Computed values

SrAu4Sb2 (space group R-3m) by DFT (PBEsol) -> electronic density of states near the Fermi level (within about 0.2 eV) 0.233 states/eV per atom
Ca7In3O2 (space group Cmmm), at 0.5 GPa by r2SCAN meta-GGA -> length of lattice vector a 4.800 Å, length of lattice vector b 23.84 Å, length of lattice vector c 4.922 Å, D_calc 3.873 g/cm3, average nearest-neighbor distance 2.603 Å, minimum first-shell distance around O 2.335 Å
rutile magnesium fluoride, -3% biaxial strain in the (001) plane by r2SCAN meta-GGA -> V/N 10.3 Å³ per atom [measured: unstrained MgF2 (P42/mnm): volume = 10.87 Å³/atom (diffraction)]
Zr4Ti4CdAg3 (space group I4mm) by r2SCAN+SOC -> formation energy per atom -0.06 eV/atom
VCr2 (space group P21/m) by r2SCAN meta-GGA -> Cr-site bond length averaged over the 14 nearest neighbours 2.638 Å
pyrite-type GeN2 (space group Pa-3), -1% uniaxial strain along [111] by HSE06 hybrid DFT -> calculated band gap 4.10 eV
Ba2Mg4PbSn3 (space group P-4m2), on the lattice of Ba2Mg4GaSn3 by r2SCAN meta-GGA -> average nearest-neighbor distance 3.021 Å, Pb-site bond length averaged over the 4 nearest neighbours 2.933 Å
C2GeSi (space group R3m) by DFT (PBEsol) -> electronic density of states near the Fermi level (within about 0.2 eV) 0.233 states/eV per atom
bismuth tantalate (space group C2/m) by MACE-MPA-0 (machine-learned potential) (remark: doubtful: it includes the strain energy of another functional's geometry) -> formation energy per atom -2.08 eV/atom
Hf3Fe4Al (space group R-3m) by DFT (PBEsol) -> second-order elastic constant C33 299.9 GPa, second-order elastic constant C44 107.0 GPa, ν (Hill average) 0.281, longitudinal sound velocity vl (polycrystalline) 5.218 km s⁻¹, shear sound speed (polycrystalline) 2.881 km s⁻¹, Debye characteristic temperature from elastic data 396.6 K
CoAu6Al (space group P4/mmm) by DFT (PBEsol) (remark: not the ground state) -> electronic density of states near the Fermi level (within about 0.4 eV) 0.730 states/eV per atom, maximum atom-resolved spin moment 1.660 μB
FeCo2Ni2 (space group R3m), +0.75% biaxial strain in the (0001) plane by r2SCAN meta-GGA -> magnetic moment 1.56 Bohr magnetons per atom
CaLaMn4As4 (space group P4/mmm) by DFT (PBEsol) -> V/N 17.3 Å³ per atom
Sr2AgBi (space group Fm-3m) by N12 -> V/N 31.9 Å³ per atom
C5H5Cl3Zr (space group P21/m), at 1.5 GPa by HSE06+D3 -> length of lattice vector a 6.334 Å, length of lattice vector b 10.40 Å, length of lattice vector c 6.542 Å, D_calc 2.247 g/cm3, average nearest-neighbor distance 1.443 Å, Zr-site bond length averaged over the 8 nearest neighbours 2.425 Å
OsIn3 (space group P42/mnm) by r2SCANh -> calculated band gap 0.97 eV
Rb4OsO4 (space group C2/m) by HSE06 hybrid DFT -> magnetic moment 0.22 Bohr magnetons per atom
VRu2Ga (space group P4/mmm) by r2SCAN meta-GGA -> D_calc 9.981 g/cm3, average nearest-neighbor distance 2.583 Å
Cd6S2Se3Te (space group Pm), -0.8% uniaxial strain along [001] by DFT (PBEsol) -> V/N 27.9 Å³ per atom
ZrTa3Si3Ge (space group Pm) by revTPSS (remark: doubtful: it includes the strain energy of another functional's geometry) -> formation energy per atom -0.56 eV/atom
TiZrSe2Te2 (space group C2/m), on the lattice of HfZrSe2Te2 by rVV10 -> average nearest-neighbor distance 2.720 Å, Ti-site bond length averaged over the 6 nearest neighbours 2.773 Å
RhCo5 (space group P-62m) by HSE06 hybrid DFT -> calculated band gap 0.00 eV
NdNiAl2 (space group Cmcm), +2% uniaxial strain along [001] by PET-OMat-S (machine-learned potential) -> V/N 19.2 Å³ per atom
krypton (space group Fm-3m), at 8 GPa by M08-SO -> calculated band gap 10.76 eV [measured: Kr (solid, Fm-3m) at ambient pressure: band gap = 11.61 eV]